{"formula": "InAlTe2", "sg": "Cm", "xc": "r²SCAN+rVV10", "remark": "without LO-TO splitting", "ω_max(Γ) [1/cm]": 352}
{"formula": "Pt3RhCu2Al6", "sg": "No. 107", "case": "+2% (001) biaxial strain", "xc": "PBEsol", "remark": "without LO-TO splitting", "ω_max(Γ) [1/cm]": 345}
{"formula": "NbMoCN", "sg": "No. 160", "case": "under 5 GPa pressure", "xc": "PET-OMAD-S (machine-learned potential)", "remark": "without LO-TO splitting", "ω_max(Γ) [1/cm]": 710}
{"formula": "LiSrIrH6", "sg": "No. 216", "xc": "PBEsol", "remark": "without LO-TO splitting", "ω_max(Γ) [1/cm]": 2034}
{"formula": "RhAg4", "sg": "I4/m", "case": "+2.4% uniaxial strain along [001]", "xc": "PBEsol", "remark": "without LO-TO splitting", "ω_max(Γ) [1/cm]": 182}
{"formula": "CdPb2Se3", "sg": "No. 164", "xc": "SevenNet-l3i5 (machine-learned potential)", "remark": "without LO-TO splitting", "ω_max(Γ) [1/cm]": 151}
{"formula": "RbO2Cl", "sg": "No. 63", "case": "-1% (001) biaxial strain", "xc": "PBEsol", "remark": "without LO-TO splitting", "ω_max(Γ) [1/cm]": 822}
{"formula": "VNiSi", "sg": "No. 74", "xc": "HSE06", "remark": "without LO-TO splitting", "ω_max(Γ) [1/cm]": 579}
{"formula": "ZrPtPd2", "sg": "No. 123", "xc": "MACE-MPA-0 (machine-learned potential)", "remark": "without LO-TO splitting", "ω_max(Γ) [1/cm]": 193}
{"formula": "YAlGa", "sg": "No. 187", "xc": "LDA", "remark": "doubtful: it relaxed to a cell whose proportions differ from the given one's by over 8%; without LO-TO splitting", "ω_max(Γ) [1/cm]": 337}
{"formula": "GaAl2N3", "sg": "Cmc21", "xc": "PBEsol", "remark": "without LO-TO splitting", "ω_max(Γ) [1/cm]": 718}
{"formula": "Cd2SnSiAs4", "sg": "No. 121", "case": "uniaxial strain ∥ [100]: +3.6%, transverse dimensions constant", "xc": "r2SCAN", "remark": "without LO-TO splitting", "ω_max(Γ) [1/cm]": 370}
{"formula": "Cd2Hg2ZnS5", "sg": "No. 160", "case": "+1.5% (0001) biaxial strain", "xc": "r2SCAN", "remark": "without LO-TO splitting", "ω_max(Γ) [1/cm]": 318}
{"formula": "V4Cr2N3", "sg": "No. 5", "case": "with the lattice vectors of Nb2V4N3", "xc": "PET-OMat-S (machine-learned potential)", "remark": "without LO-TO splitting", "ω_max(Γ) [1/cm]": 563}
{"formula": "Mg2Hf4CN", "sg": "No. 164", "xc": "HSE06", "remark": "without LO-TO splitting", "ω_max(Γ) [1/cm]": 615}
{"formula": "NbRh", "sg": "P4/mmm", "case": "+1.6% biaxial strain in the (100) plane, other dimensions held", "xc": "BEEF-vdW", "remark": "without LO-TO splitting", "ω_max(Γ) [1/cm]": 196}
{"formula": "ordered Sc0.875In0.125N", "sg": "No. 65", "xc": "r2SCAN", "remark": "without LO-TO splitting", "ω_max(Γ) [1/cm]": 643}
{"formula": "Ag2ZnSnS4", "sg": "I-42m", "case": "+1.5% biaxial strain in the (001) plane", "xc": "PET-OMAD-S (machine-learned potential)", "remark": "without LO-TO splitting", "ω_max(Γ) [1/cm]": 319}
{"formula": "NiAs-type baria", "sg": "No. 194", "xc": "PET-OMAD-S (machine-learned potential)", "remark": "without LO-TO splitting", "ω_max(Γ) [1/cm]": 416, "measured": "BaO (Fm-3m): highest zone-centre phonon 146 cm⁻¹ (infrared TO mode)"}
{"formula": "PtAu5", "sg": "No. 65", "xc": "HISS", "remark": "without LO-TO splitting", "ω_max(Γ) [1/cm]": 154}
{"formula": "Mg6SnPbNF", "sg": "No. 216", "xc": "SevenNet-0 (machine-learned potential)", "remark": "without LO-TO splitting", "ω_max(Γ) [1/cm]": 370}
{"formula": "Mg2Al2S3Te2", "sg": "No. 164", "case": "-0.8% (0001) biaxial strain", "xc": "rVV10", "remark": "without LO-TO splitting", "ω_max(Γ) [1/cm]": 541}
{"formula": "ScLaPt2Al2", "sg": "No. 164", "case": "under 4 GPa pressure", "xc": "HSE06", "remark": "without LO-TO splitting", "ω_max(Γ) [1/cm]": 341}
{"formula": "zirconium orthogermanate", "sg": "No. 88", "case": "-1.5% (001) biaxial strain", "xc": "PET-MAD-S 1.6 (machine-learned potential)", "remark": "without LO-TO splitting", "ω_max(Γ) [1/cm]": 811, "measured": "unstrained ZrGeO4 (I41/a): highest zone-centre phonon 802 cm⁻¹ (powder, Raman spectroscopy)"}
{"formula": "Ni5SbTe2", "sg": "No. 139", "case": "under 2 GPa pressure", "xc": "rVV10", "remark": "without LO-TO splitting", "ω_max(Γ) [1/cm]": 249}
{"formula": "Au2In", "sg": "No. 63", "xc": "LDA", "remark": "without LO-TO splitting", "ω_max(Γ) [1/cm]": 155}
{"formula": "In3Al2N3Sb2", "sg": "No. 160", "xc": "r2SCAN", "remark": "without LO-TO splitting", "ω_max(Γ) [1/cm]": 789}
{"formula": "ordered YSe0.5S0.5", "sg": "No. 160", "xc": "MACE-MPA-0 (machine-learned potential)", "remark": "without LO-TO splitting", "ω_max(Γ) [1/cm]": 275}
{"formula": "KGeP", "sg": "No. 156", "xc": "PET-MAD-S 1.6+D3(BJ) (machine-learned potential)", "remark": "without LO-TO splitting", "ω_max(Γ) [1/cm]": 346}
{"formula": "diniobium pentoxide", "sg": "No. 12", "case": "-0.8% strain applied along the [100] axis", "xc": "SOGGA11", "remark": "doubtful: it relaxed to a cell whose proportions differ from the given one's by over 8%; without LO-TO splitting", "ω_max(Γ) [1/cm]": 944, "measured": "unstrained Nb2O5 (N, C2/m): highest zone-centre phonon 995 cm⁻¹ (298 K)"}
{"formula": "Te2Se", "sg": "No. 160", "case": "under 1 GPa pressure", "xc": "r²SCAN+D3(BJ)", "remark": "without LO-TO splitting", "ω_max(Γ) [1/cm]": 207}
{"formula": "Pd7Li", "sg": "No. 225", "xc": "HSE06", "remark": "without LO-TO splitting", "ω_max(Γ) [1/cm]": 316}